Calculated properties

r²SCAN+D3(BJ)-ATM run on Sr3VSi2O8 (P-3m1), As substituting for Si, 1 in 6 finished: theoretical largest energy gap near the Fermi level = 1.788 eV, theoretical energy of the lowest unoccupied state relative to the highest occupied state = 0.229 eV
DD-PBE0 run on orthorhombic As2 Cs2 Ge1 (Ibam), Se_As, substituted fraction x = 1/12 finished: theoretical largest energy gap near the Fermi level = 1.003 eV, theoretical energy of the lowest unoccupied state relative to the highest occupied state = 1.003 eV, cell spin magnetic moment = 1 Bohr magnetons, largest local spin magnetic moment μ_spin = 0.176 Bohr magnetons
HSE06 run on wurtzite magnesium telluride (P6₃mc), Re_Mg, substituted fraction x = 1/24 finished: theoretical largest energy gap near the Fermi level = 2.385 eV, theoretical energy of the lowest unoccupied state relative to the highest occupied state = 2.385 eV, cell spin magnetic moment = 5 Bohr magnetons, largest local spin magnetic moment μ_spin = 3.931 Bohr magnetons; vs observed: undoped MgTe (β, wurtzite, P63mc): band gap = 3.49 eV (direct)
r2SCAN run on Be2SnSiP4 (I-4), Ga substituting for Si, 1 in 5 finished: theoretical largest energy gap near the Fermi level = 1.163 eV, theoretical energy of the lowest unoccupied state relative to the highest occupied state = 0.000 eV
HSE06 run on LiInSi2O6 (C2/c), Pb substituting for In, 1 in 4 finished: theoretical largest energy gap near the Fermi level = 2.703 eV, theoretical energy of the lowest unoccupied state relative to the highest occupied state = 1.198 eV, cell spin magnetic moment = 1 Bohr magnetons, largest local spin magnetic moment μ_spin = 0.321 Bohr magnetons
HSE06 run on orthorhombic Al4 As1 Ga2 Sb5 (Pmm2), neutral Va_Al (site 2 of 3), 24-atom supercell finished: theoretical largest energy gap near the Fermi level = 0.323 eV, theoretical energy of the lowest unoccupied state relative to the highest occupied state = 0.000 eV
PBEsol run on orthorhombic zinc orthovanadate (Cmce), Pb_V, substituted fraction x = 1/4 (remark: doubtful: the moment doesn't fit the electron count, so bands are partly filled on this k-mesh) finished: theoretical largest energy gap near the Fermi level = 1.472 eV, theoretical energy of the lowest unoccupied state relative to the highest occupied state = 0.000 eV; vs observed: undoped Zn3V2O8 (Cmce): band gap = 2.96 eV (powder, UV-vis absorption edge with integrating sphere)
LAK run on MgGeP2 (I-42d) finished: theoretical largest energy gap near the Fermi level = 2.132 eV, theoretical energy of the lowest unoccupied state relative to the highest occupied state = 2.132 eV; vs observed: MgGeP2 (sphalerite, F-43m): band gap = 2.0 eV